Simulation summary

[PET-OMat-S (machine-learned potential)] SnBiSbTe4 (space group P2, No. 3): formation energy = -0.13 eV/atom
[PBE] La4N2S3 (100) (space group Pnnm, No. 58), 13.6 Å film (remark: doubtful: the cells may differ in a second way, such as a distortion that only some of them made, so their differences needn't come from the stated change): distance between the film's outermost nuclei = 13.27 Å
[PBE] InAl2Ga3N6 (space group Cm): density = 5.313 g/cm³, mean distance to the nearest neighbour = 1.944 Å, lattice constant a = 11.99 Å, lattice constant b = 3.238 Å, lattice constant c = 7.698 Å, β of the conventional cell = 105.0 °
[PBEsol] KO3Cl, slab cut parallel to the (010) plane, about 8 Å thick: lattice constant a = 4.632 Å, lattice constant b = 7.023 Å, mean distance to the nearest neighbour = 1.737 Å, height between the outermost atoms = 7.789 Å
[PBEsol] ZnSnSb2 (110) (space group I-42d, No. 122), 8.9 Å film: electron affinity = 4.47 eV
[PBE] α-MoSi2 (space group I4/mmm, No. 139): volume = 13.6 Å³/atom [experimental value: volume = 13.42 Å³/atom (diffraction)]
[r2SCAN+D3(BJ)] GaTeCl (space group Pnnm, No. 58), 2D form, 1 layer: hole mass (harmonic mean over directions) = 0.303 m_e
[PBE+D3(BJ)] AsI3 (space group R-3, No. 148): highest zone-centre vibration of the computed cell = 198.5 cm⁻¹
[HSE06] Ge2Si (space group Pmn21), (100) surface, 6.0 Å film, hydrogen-capped: ionization potential = 5.15 eV
[r2SCAN] Ga4Sb2AsP (space group P-42m, No. 111): volume = 25.0 Å³/atom
[PBE+D3(BJ)] Sn4AsP3 (space group Pm-3m): formation energy = -0.08 eV/atom
[RPBE] ZrTi2N3 (110) (space group I4/mmm, No. 139), 8.8 Å film: work function = 2.29 eV
[WC] LiNiP2O7 (space group C2, No. 5), neutral V_{O} center (site 2 of 4), 33-atom cell, from the pure elements (remark: doubtful: it includes the strain energy of another functional's geometry): formation energy = 1.41 eV
[LAK] ordered Cd0.8Hg0.2S (100) (space group I-4m2, No. 119), 4.2 Å film (remark: doubtful: it includes the strain energy of another functional's geometry): surface energy = 0.39 J/m2
[r2SCAN] ordered Ta1.5Nb0.5C (space group P2/m, No. 10), B_{C} center (site 2 of 4), 12.5% B: density of states within about 0.4 eV of the Fermi level = 0.299 states/eV per atom
[PBEsol] AlBN2, slab cut parallel to the (11-20) plane, about 8 Å thick ({110} on the underlying cubic axes), with Sb for the outermost Al: electron affinity = 2.66 eV
[r2SCAN] ScAlO3 perovskite (001), 7.5 Å film: electron affinity = 2.61 eV
[PBE] Ge2Sb2Te5 (010) (space group Cm, No. 8), 6.0 Å film: ionization potential = 4.38 eV
[PBE] ordered Si1.5Ge0.5C (100) (space group Imm2, No. 44), 9.4 Å film: calculated band gap = 0.60 eV
[PBEsol] CoNi2Cu (space group Pmm2, No. 25): volume = 10.6 Å³/atom
[PBEsol] ordered Ge0.25Si0.75O2 (space group C2, No. 5), neutral V_{O} center (site 3 of 4), 24-atom cell: calculated widest gap near the Fermi level = 4.544 eV, calculated gap between filled and empty levels = 4.544 eV
[MACE-MPA-0 (machine-learned potential)] CoNi4Si10 (space group Immm): formation energy = -0.39 eV/atom
[r2SCAN+rVV10] SrPb2MgNb2O9 (space group P-3m1, No. 164) (remark: doubtful: the cell and its end members may not have kept one structure): energy of mixing from Sr3MgNb2O9 and Pb3MgNb2O9 in the P-3m1 structure = -2.026 meV/atom
[PBEsol] ordered Sn0.2Si0.8C (space group R3m, No. 160): lattice constant a = 3.177 Å, lattice constant c = 39.23 Å
[PBE] Li3In (110) (space group Fm-3m, No. 225), 9.4 Å film: work function = 3.60 eV
[PBE] Ga3BAs4 (space group P-43m, No. 215), neutral H_{i} center, 32-atom cell: largest shift of a host atom = 0.843 Å
[PBE] Sr2ZrRuO6 (space group I4/m, No. 87): density of states within about 0.4 eV of the Fermi level = 0.279 states/eV per atom, spin polarisation near the Fermi level = -69.89 %, largest spin moment on one atom = 1.415 μB
[PBE+D3(BJ)] ordered SnS0.5Se1.5 (space group Pm, No. 6), 2D form, 2 layers: cleavage energy = 0.36 J/m2
[PET-OMat-S (machine-learned potential)] Nb2WCo9 (space group R3m, No. 160): bulk modulus = 222 GPa
[HSE06@PBE] W2MoS4Se2 (space group Cm): calculated widest gap near the Fermi level = 1.277 eV, calculated gap between filled and empty levels = 1.277 eV
[SCAN] HfSnC2 (space group Cm, No. 8) (remark: doubtful: it includes the strain energy of another functional's geometry): formation energy = 0.17 eV/atom
[PBEsol] α-Ta2C (10-10) (space group P-3m1, No. 164), 13.4 Å film: work function = 3.71 eV